First-principles data

Crystal & Symmetry & Case & Theory & Remark & Result & measured \\
\hline
Ba6BiSb2Br3 & C2/m & - & SevenNet-0 (machine-learned potential) & - & bulk modulus B0 40 GPa & - \\
ScHOSe & P21/m & - & PBEsol & - & formation energy per atom -1.88 eV/atom & - \\
Na2AsPS4 & P1 & under uniaxial strain of +2% in the [001] direction & HSE06 & - & calculated min. direct gap 2.411 eV & - \\
Cu5NiCo2 & I4/mmm & - & r2SCAN & - & N(E) within ~0.4 eV of EF 0.605 states/eV per atom; spin polarization P close to the Fermi level -51.26 %; maximum phonon frequency at Γ (simulation cell) 279.3 cm-1; highest spin magnetic moment among all atomic sites 1.819 μ_B; ΔE_mix vs. Pm-3m Ni3Co and Pm-3m Cu3Co 14.48 meV per atom & - \\
Co & R-3m & - & PET-OMat-S (machine-learned potential) & - & atomic volume 10.8 Å³/atom & Co (Fm-3m): volume 11.13 Å³/atom (291 K, diffraction) \\
Hf2AlN MAX phase & P63/mmc & - & PBEsol & without LO-TO splitting & highest optical phonon frequency at Γ 548 cm-1 & - \\
WVSiN & Pmm2 & - & PBEsol & - & bulk resistivity at room temperature 48.0 micro-ohm cm & - \\
rock-salt TiC & Fm-3m & - & HISS & - & calculated electronic band gap 0.00 eV & - \\
ordered In0.75Ga0.25P0.75Sb0.25 & Pm & - & r2SCAN & - & lowest zone-centre optic mode frequency (negative when imaginary) 37.29 cm-1 & - \\
Zr4Sc2C3 & C2/m & - & WC & doubtful: it includes the strain energy of another functional's geometry & formation energy per atom -0.64 eV/atom & - \\
ordered AlP0.5Sb0.5 & R3m & under uniaxial strain of +0.75% in the [0001] direction & optB88-vdW & - & atomic volume 25.3 Å³/atom & - \\
IrPtGeSi & Pmn21 & - & r2SCAN & - & bulk resistivity at room temperature 21.6 micro-ohm cm & - \\
Rb3AuSeS & R3c & - & LDA & - & hole conductivity effective mass (directional harmonic mean) 3.187 m0 & - \\
LaYCu2O6 & R32 & - & HSEsol & - & maximum phonon frequency at Γ (simulation cell) 628.9 cm-1 & - \\
Hf4FeNi & P4/mmm & - & PET-OMat-S (machine-learned potential) & - & formation energy per atom -0.23 eV/atom & - \\
M'-type GdTaO4 & - & (001)-plane biaxial strain: +2% & PBEsol & - & atomic volume 12.8 Å³/atom & unstrained GdTaO4 (P2/c): volume 12.61 Å³/atom (diffraction) \\